Computed values

## Ga5AlN6 (Cm), +4.5% biaxial strain in the (100) plane, other dimensions held
RPBE results
effective mass of electrons: 0.13 m_0

## Al8Te3Se3S2 (P3m1)
vdW-DF-cx results
effective mass of electrons: 0.54 m_0

## EuCo2Si2 (I4/mmm), -2% biaxial strain in the (001) plane
PBE results
strain perpendicular to the (001) plane: 2.028 %

## GeBi2Ga2Te7 (P3m1), under an applied pressure of 3 GPa
rev-vdW-DF2 results
average volume per atom: 28.0 Å^3/atom

## SnTi3O8 (P3m1)
SevenNet-l3i5 (machine-learned potential) results
average volume per atom: 25.9 Å^3/atom

## Ti4CrAlN2 (P-6m2)
WC results
total magnetic moment per atom: 0.30 μB per atom

## GeO, sheet
PBE results
E_vac − E_CBM: 2.83 eV

## quartz (silicon(IV) oxide) (P3_221)
r2SCANh results
computed VBM–CBM gap: 7.42 eV
measured: band gap 8.9 eV (hexagonal, direct)

## InPO3 (R3m)
rev-vdW-DF2 results
ΔH_f: -1.67 eV/atom

## Na3CoP2O8 (C2/c)
PBE+U results
ΔH_f: -2.39 eV/atom

## MnPdPtNi (Pmmm)
LAK results
computed VBM–CBM gap: 0.00 eV

## Ni (Fm-3m)
PBEsol results
average volume per atom: 10.4 Å^3/atom
measured: volume 10.94 Å³/atom (diffraction)

## Cu2MnGaSe4 (I-4), (001) biaxial strain, ε = +1.6%
PBEsol results
total magnetic moment per atom: 0.50 μB per atom

## wurtzite GaSb (P63mc)
SevenNet-l3i5+D3(BJ) (machine-learned potential) results
frequency of the lowest Γ-point optical mode (negative values denote imaginary frequencies): 40.22 cm⁻¹

## Ti2Si3C5 (R3m)
rSCAN results
computed minimum direct band gap: 1.290 eV

## NaLi3H4 (Pmmm), (100) biaxial strain, ε_∥ = +1.5%, ε_⊥ = 0
PBE results
average distance from each atom to its closest neighbor: 2.071 Å
shortest center-to-vertex distance in the Li coordination polyhedron: 2.011 Å
d_max from Li to its first coordination shell: 2.216 Å

## Pb3PSb (P2), Pmm2-ordered
rSCAN results
computed VBM–CBM gap: 0.00 eV

## Ga2B4N5As (P3m1)
revPBE+D3(BJ) results
DOS within ~0.4 eV of E_F: 0.183 states/eV per atom

## Cd5Zn3Te8 (Cm)
Stillinger-Weber (force field) results
frequency of the lowest Γ-point optical mode (negative values denote imaginary frequencies): 37.13 cm⁻¹

## Ag2HCl (R-3m)
PBEsol results
remark: doubtful: the gap is so narrow that the bands may be inverted
harmonic mean of the directional hole effective masses: 0.060 m_0

## Al3As2Sb (P3m1), +1.5% [0001] uniaxial strain, lateral dimensions fixed
PBEsol results
remark: without LO-TO splitting
highest-frequency Γ mode without LO–TO splitting: 359 cm⁻¹

## Tl2Ti3MnO9 (C2/m)
r2SCAN results
max. atomic spin moment m_s: 2.860 Bohr magnetons

## W2Mo5 (C2/m), -1.5% uniaxial strain along [001]
LDA results
computed VBM–CBM gap: 0.00 eV

## Mg4FeAlO7 (P63/mmc)
PBE+U results
cell length a: 3.237 Å
c-axis length: 32.41 Å